{"compound": "rutile NiF2", "space_group": "P42/mnm", "system": "+2% biaxial strain in the (001) plane", "method": "PBEsol", "remark": "doubtful; without LO-TO splitting", "maximum zone-center phonon frequency (no LO-TO splitting) [1/cm]": 400}
{"compound": "LaAl2Ge2", "space_group": "P-3m1, #164", "system": "-1.5% biaxial strain in the (0001) plane", "method": "PBEsol", "remark": "without LO-TO splitting", "maximum zone-center phonon frequency (no LO-TO splitting) [1/cm]": 308}
{"compound": "ordered PbS0.5Se0.5", "system": "two-dimensional (2D) nanosheet", "method": "PBE", "remark": "without LO-TO splitting", "maximum zone-center phonon frequency (no LO-TO splitting) [1/cm]": 237}
{"compound": "orthorhombic tridymite (SiO2)", "space_group": "C2221", "system": "-1.2% biaxial strain in the (001) plane", "method": "PBE", "remark": "without LO-TO splitting", "maximum zone-center phonon frequency (no LO-TO splitting) [1/cm]": 1222, "lab value": "unstrained SiO2 (P42/mnm): highest zone-centre phonon = 966.2 cm⁻¹ (Raman)"}
{"compound": "BiInTe3", "system": "two-dimensional (2D) nanosheet", "method": "PBEsol", "remark": "without LO-TO splitting", "maximum zone-center phonon frequency (no LO-TO splitting) [1/cm]": 160}
{"compound": "magnesium stannide (Mg2Sn)", "space_group": "Fm-3m, #225", "system": "on the lattice of Mg2Pb", "method": "r2SCAN", "remark": "without LO-TO splitting", "maximum zone-center phonon frequency (no LO-TO splitting) [1/cm]": 215, "lab value": "unstrained Mg2Sn (antifluorite, Fm-3m): highest zone-centre phonon = 221 cm⁻¹ (ceramic, 300 K, Raman spectroscopy)"}
{"compound": "1T-tin diselenide", "space_group": "P-3m1, #164", "system": "+1% uniaxial strain along [11-20]", "method": "PBE+D3", "remark": "without LO-TO splitting", "maximum zone-center phonon frequency (no LO-TO splitting) [1/cm]": 236}
{"compound": "hexagonal Gd2O3", "space_group": "P-3m1", "system": "-1.5% uniaxial strain along [1-100]", "method": "SevenNet-0 (machine-learned potential)", "remark": "without LO-TO splitting", "maximum zone-center phonon frequency (no LO-TO splitting) [1/cm]": 455, "lab value": "unstrained Gd2O3 (Ia-3): highest zone-centre phonon = 569 cm⁻¹ (powder, Raman)"}
{"compound": "Sr2OI2", "space_group": "Cmmm, #65", "method": "PBEsol", "remark": "without LO-TO splitting", "maximum zone-center phonon frequency (no LO-TO splitting) [1/cm]": 360}
{"compound": "Ru2Co3Ni3", "space_group": "P4mm, #99", "method": "SevenNet-0 (machine-learned potential)", "remark": "without LO-TO splitting", "maximum zone-center phonon frequency (no LO-TO splitting) [1/cm]": 249}
{"compound": "NbMo", "space_group": "Pm-3m, #221", "system": "on the lattice of WMo", "method": "SevenNet-l3i5 (machine-learned potential)", "remark": "without LO-TO splitting", "maximum zone-center phonon frequency (no LO-TO splitting) [1/cm]": 203}
{"compound": "Fe2SSe", "space_group": "P4mm", "method": "rVV10", "remark": "doubtful; without LO-TO splitting", "maximum zone-center phonon frequency (no LO-TO splitting) [1/cm]": 388}
{"compound": "Co4NiSi10", "space_group": "R-3m, #166", "method": "MACE-MPA-0 (machine-learned potential)", "remark": "without LO-TO splitting", "maximum zone-center phonon frequency (no LO-TO splitting) [1/cm]": 360}
{"compound": "ordered HgS0.5Te0.5", "space_group": "P3m1, #156", "system": "+1% biaxial strain in the (0001) plane", "method": "Stillinger-Weber (force field)", "remark": "without LO-TO splitting", "maximum zone-center phonon frequency (no LO-TO splitting) [1/cm]": 325}
{"compound": "RhCuAl2", "space_group": "P4/mmm, #123", "method": "MACE-MPA-0 (machine-learned potential)", "remark": "without LO-TO splitting", "maximum zone-center phonon frequency (no LO-TO splitting) [1/cm]": 333}
{"compound": "aluminum arsenide (AlAs)", "system": "at 4 GPa", "method": "PBE", "remark": "without LO-TO splitting", "maximum zone-center phonon frequency (no LO-TO splitting) [1/cm]": 368, "lab value": "AlAs (zinc blende, F-43m) at ambient pressure: highest zone-centre phonon = 363 cm⁻¹ (Raman)"}